First-principles data

compound  space group  functional  result  expt.
orthorhombic LaMg2Ru  Pnma  r²SCAN  density of states at the Fermi level 0.43 per eV per atom  -
NaPu2Br6  R3  r2SCAN+U  cell volume per atom 36.4 Å³/atom  -
SrCaBiSbO6  P222  r²SCAN  electron band mass 0.54 m₀  -
MnIn2F8  C2/m  r2SCAN+U  net magnetization 0.00 μB/atom  -
cubic ScZr7  Fm-3m  r²SCAN  reflectivity for light of wavelength 450 nm 50 %; reflectivity for light of wavelength 550 nm 56 %; reflectivity for light of wavelength 633 nm 59 %; reflectivity for light of wavelength 650 nm 60 %  -
monoclinic Mg2CdSnCl8  P2/m  r2SCAN+rVV10  energy separation between the two highest valence bands 1.55 eV  -
monoclinic Sr7CaMn5Ti3O24  Cm  r2SCAN+U  energy above the hull (EAH) 27 meV/atom; density 5.37 g cm⁻³  -
monoclinic Sc2Ti4Zn3N3  C2/c  r²SCAN  Drude plasma frequency 2.53 eV; square root of the mean-square Fermi velocity 3.07 ×10⁵ m/s; product of electrical resistivity ρ and carrier mean free path λ 25.9 ×10⁻¹⁶ Ω m²; minimum plasma frequency 1.46 eV; maximum plasma frequency 2.96 eV; product of resistivity and electron mean free path along the most favourable axis 19.1 ×10⁻¹⁶ Ω m²  -
tetragonal LaCuTa2O7Cl  P4/mmm  r²SCAN  La-site Vzz 3.06 ×10²¹ V/m²; La quadrupolar asymmetry parameter ηQ 0.00; magnitude of the La quadrupole coupling constant 15.3 MHz; highest La NQR frequency 3.27 MHz; Cu-site Vzz 9.93 ×10²¹ V/m²; Cu quadrupolar asymmetry parameter ηQ 0.03  -
monoclinic ScTiNiSi2  C2/m  r²SCAN  400–700 nm absorption cross section per volume of a sphere in water in the small-particle limit 15 μm²/μm³; 700–1350 nm absorption cross section per volume of a sphere in water in the small-particle limit 5.8 μm²/μm³  -
tetragonal La2PdPt4Sb3  P-4m2  r²SCAN  worst-axis ρ0λ 67.5 ×10⁻¹⁶ Ω m²  -
orthorhombic VW5Ir6  Immm  r²SCAN  mean imaginary part of the interband dielectric function from 800 to 2500 nm 20  -
tetragonal WSi2  I4/mmm  r²SCAN  elastic stiffness constant C11 452 GPa; elastic stiffness constant C12 120 GPa; elastic stiffness constant C13 98.8 GPa; elastic stiffness constant C33 586 GPa; elastic stiffness constant C44 220 GPa; elastic stiffness constant C66 217 GPa  C11 442.8 GPa, C12 121.7 GPa, C13 81 GPa, C33 552.3 GPa, C44 211.6 GPa, C66 217.5 GPa
hexagonal Y3NiAl3Ge2  P-62m  r²SCAN  mean Bader charge on yttrium atoms 1.57 e; mean Bader charge on nickel atoms -2.24 e; mean Bader charge on aluminum atoms 0.64 e; mean Bader charge on germanium atoms -2.19 e  -
orthorhombic BaRhGa3  Imma  r²SCAN  mean imaginary part of the interband dielectric function from 800 to 2500 nm 26  -
hexagonal Bi2Ge2Te5  P-3m1  r2SCAN+rVV10  mean Bader charge on bismuth atoms 0.74 e; mean Bader charge on germanium atoms 0.46 e; mean Bader charge on tellurium atoms -0.48 e  -
monoclinic Au3SnSb  P2_1/m  r2SCAN+rVV10  width of the energy range where the principal components of Re ε differ in sign 0.00 eV; mean imaginary part of the interband dielectric function from 800 to 2500 nm 33  -
monoclinic Li3Mg2PuO6  C2/m  r²SCAN  effective hole mass parallel to b 8.9 m₀; hole mass 14° off [101] 8.9 m₀; hole mass 15° off [10−1] 40 m₀  -
monoclinic CaYCuSe3  P2_1/m  r2SCAN shifted to the HSE06 gap  refractive index at 589 nm for light polarized at 29° to a 2.72; refractive index n along [010] at λ = 589 nm 2.82; refractive index at 41° from [001] at a wavelength of 589 nm 2.83  -
cubic Sr4Pt  Pm-3m  r²SCAN  imaginary part of the dielectric constant due to interband transitions at 3 eV 4.3; imaginary part of the dielectric constant due to interband transitions at 5 eV 1.9  -
monoclinic Rb2NpO2F4  C2/m  r²SCAN  electron mass parallel to the b-axis 9.7 m₀  -
monoclinic SmMnTeO6  Cc  r2SCAN+U  cell volume per atom 12.9 Å³/atom  -
monoclinic Rb2CaThTe4  P2/m  r2SCAN+rVV10  Ca-site Vzz 0.58 ×10²¹ V/m²; Ca quadrupolar asymmetry parameter ηQ 0.26; magnitude of the Ca quadrupole coupling constant 0.569 MHz; highest Ca NQR frequency 0.121 MHz; Th-site Vzz -13.2 ×10²¹ V/m²; Th quadrupolar asymmetry parameter ηQ 0.55  -
tetragonal PrNpO2I2  P4mm  r2SCAN+rVV10  5d orbital population per Pr atom (occupied states) 1.3; centre of gravity of the occupied Pr 5d states with respect to the top of the valence band -5.01 eV; 6d orbital population per Np atom (occupied states) 1.4; centre of gravity of the occupied Np 6d states with respect to the top of the valence band -4.84 eV; 5f orbital population per Np atom (occupied states) 4.2; centre of gravity of the occupied Np 5f states with respect to the top of the valence band -0.38 eV  -